Computed values

hcp iridium, +1% biaxial strain in the (0001) plane; PET-MAD-S 1.6 (machine-learned potential); volume 15 Å³/atom; vs experiment: unstrained Ir (Fm-3m): volume 14.15 Å³/atom (diffraction)
PbSe (lead selenide) [#139]; r2SCAN+rVV10; volume 29 Å³/atom; vs experiment: PbSe (Fm-3m): volume 28.45 Å³/atom (120 K, diffraction)
ordered SnS₀.₅Se₀.₅ [#166]; PET-OMAD-S (machine-learned potential); volume 25 Å³/atom
Ba₂O₆SnTi [#25]; revPBE; volume 14 Å³/atom
O₆Pb₂SnTi [#87]; MACE-MPA-0 (machine-learned potential); volume 13 Å³/atom
AlGa₂O₁₂P₃ [#5], +1% uniaxial strain along [010]; PET-OMat-S (machine-learned potential); volume 14 Å³/atom
RuSi₂ [#225]; r2SCAN; volume 15 Å³/atom
GeNiPt [#6], -1% uniaxial strain along [001]; SevenNet-0 (machine-learned potential); volume 14 Å³/atom
MnZr₃ [#123]; PBE; volume 20 Å³/atom
orthorhombic tridymite (SiO2) [C2221], +1.5% uniaxial strain along [100]; PBE+D3(BJ); volume 15 Å³/atom; vs experiment: unstrained SiO2 (C2221): volume 15.08 Å³/atom (diffraction)
D023 hafnium trialuminide [#139], +2.25% biaxial strain in the (100) plane; r2SCAN; volume 17 Å³/atom
Al₂LaO₆Y [#123], -1.5% biaxial strain in the (001) plane; PW91; volume 10 Å³/atom